Simulation summary

Crystal  Space group  System  Functional  Remark  Result  measured
BaMgCu2P2  P-3m1, no. 164  -  PET-OMat-S (machine-learned potential)  -  formation energy -0.60 eV/atom  -
Mg3PdAl3Ge2  P-62m, no. 189  -  r2SCAN meta-GGA  -  a-axis lattice constant 6.731 Å; lattice parameter c 4.020 Å; mass per unit volume 4.270 g cm⁻³; average nearest-neighbor distance ⟨d_NN⟩ 2.637 Å  -
Ni2CuIn  I4/mmm  -  r2SCAN meta-GGA  -  resistivity–mean free path product in the basal plane 13.42 10⁻¹⁶ Ω m²; ρλ along the c-axis 6.636 10⁻¹⁶ Ω m²  -
HfVAl6  P4/mmm, no. 123  -  r2SCAN+SOC  -  formation energy -0.37 eV/atom  -
ordered Hg0.75Zn0.25Te  Pm, no. 6  -  Stillinger-Weber (force field)  -  bulk modulus K 45 GPa  -
WPtCu  P4/nmm  +2% biaxial strain in the (110) plane, other dimensions held  GGA-PBEsol  -  min. optical phonon freq. at Γ (imag. as negative) 46.34 cm⁻¹  -
Mg2HfO4  Imma, no. 74  -  r2SCAN meta-GGA  -  min. optical phonon freq. at Γ (imag. as negative) 80.65 cm⁻¹; average high-frequency dielectric constant 3.357; n_∞ (orientational average) 1.832  -
BaSr2Pb3SeS5  Cm  -  GGA-PBEsol  -  longitudinal sound velocity v_l (polycrystalline) 3.950 km/s; aggregate shear-wave velocity V_S 2.216 km/s; θ_D from elastic constants 242.9 K  -
In2STeSe  Cc  -  r2SCAN meta-GGA  -  Γ-point frequency of the computational cell's topmost phonon branch 337.1 cm⁻¹; enthalpy of mixing ΔH_mix from the Imm2 end members In2STe2 and In2SSe2 3.859 meV/atom  -
3R-WS2  R3m, no. 160  uniaxially strained by -1.2% along [1-100]  DFT-LDA  -  volume per atom 16.8 Å³ per atom  unstrained WS2 (R3m): volume = 17.74 Å³/atom (diffraction)
ordered Sc0.5Ga0.5N  P1, no. 1  -  r2SCAN+D3(BJ)-ATM  doubtful: it includes the strain energy of another functional's geometry  formation energy -1.22 eV/atom  -
Li2MgHfSe4  P2/m, no. 10  -  PET-OMAD-S+D3(BJ) (machine-learned potential)  without LO-TO splitting  highest Γ-point phonon frequency 318 cm⁻¹  -
BaMgB2O5  C2  +0.5% biaxial strain in the (100) plane  SevenNet-0+D3(BJ) (machine-learned potential)  -  strain energy 0.208 meV/atom; direction-averaged in-plane stress σ_ip (positive for tension) 0.504 GPa  -
Y2ZrAs3  I4/mmm, no. 139  -  r2SCAN meta-GGA  -  density of states within about 0.2 eV of the Fermi energy 0.280 states/eV per atom  -
CSi3  Pmn21  -  mTASK  -  calculated band-gap energy 0.00 eV  -
LaAg2Al2  I4/mmm, no. 139  -  r2SCAN meta-GGA  -  volume per atom 21.5 Å³ per atom  -
Ta2W2Cu  C2/m, no. 12  -  HSE06 hybrid DFT  -  volume per atom 16.2 Å³ per atom  -
WCuAl  P4/nmm, no. 129  -  r2SCAN meta-GGA  -  a-axis lattice constant 3.171 Å; lattice parameter c 8.461 Å; mass per unit volume 10.71 g cm⁻³; average nearest-neighbor distance ⟨d_NN⟩ 2.584 Å; avg. distance from W to its 14 NNs 2.857 Å  -
AcHgO6I  P312, no. 149  biaxially strained by +3% in the (0001) plane  GGA-PBEsol  -  min. optical phonon freq. at Γ (imag. as negative) 33.55 cm⁻¹; average high-frequency dielectric constant 4.413; n_∞ (orientational average) 2.101  -
PtIr2Cu  P4/mmm, no. 123  -  HSEsol  -  volume per atom 13.5 Å³ per atom  -
BAl4As4Sb  I-4m2  -  r2SCAN meta-GGA  -  mass per unit volume 4.045 g cm⁻³; average nearest-neighbor distance ⟨d_NN⟩ 2.404 Å; a-axis lattice constant 3.943 Å; lattice parameter c 28.53 Å; ⟨d_NN⟩ (B site, 4-fold coordination) 2.266 Å  -
BaMgAuAg  R3m, no. 160  -  GGA-PBEsol  -  room-temperature resistivity 17.5 μΩ·cm  -
Mg2Ta2O7  C2/m, no. 12  -  optB86b-vdW+U  -  reciprocal of the direction-averaged inverse hole effective mass 1.592 m_0  -
HfPd  P21/m, no. 11  -  r2SCAN meta-GGA  -  a-axis lattice constant 3.301 Å; length of lattice vector b 4.347 Å; lattice parameter c 5.409 Å; mass per unit volume 12.80 g cm⁻³; average nearest-neighbor distance ⟨d_NN⟩ 2.769 Å; lattice angle β of the conventional cell 107.7 °  -